Calculated properties

LuAlO3 (lutetium orthoaluminate) (R32), at the lattice parameters of GaAlO3 by HSE06+BSE (remark: doubtful) -> lowest direct exciton binding energy 1.543 eV, lowest bright exciton energy 5.604 eV, refractive index at λ = 589 nm from the Bethe–Salpeter equation 2.004 [measured: unstrained LuAlO3 (Pnma): refractive index 1.94 (single crystal, at 365 nm, Ce-activated)]
low quartz (silicon(IV) oxide), biaxial ε∥ = -1%, (0001) plane by HSE06+BSE -> lowest direct exciton binding energy 1.208 eV, refractive index at λ = 589 nm from the Bethe–Salpeter equation 1.645 [measured: unstrained SiO2 (quartz, P3121): refractive index 1.54 (natural); unstrained SiO2 (α-quartz, P3121): exciton binding energy 0.6 eV (single crystal, approximate, absorption edge minus first exciton peak)]
SrNbSbO6 (Cm), on the lattice of BaNbSbO6 by HSE06+BSE -> lowest direct exciton binding energy 1.103 eV, lowest bright exciton energy 3.517 eV, refractive index at λ = 589 nm from the Bethe–Salpeter equation 2.031
SO2 (sulfur(IV) oxide) (Ama2) by HSE06+BSE -> lowest direct exciton binding energy 2.138 eV, lowest bright exciton energy 4.143 eV, refractive index at λ = 589 nm from the Bethe–Salpeter equation 1.943 [measured: SO2 (Aea2): refractive index 1.48 (film, at 670 nm, 85 K, two-angle laser interferometry)]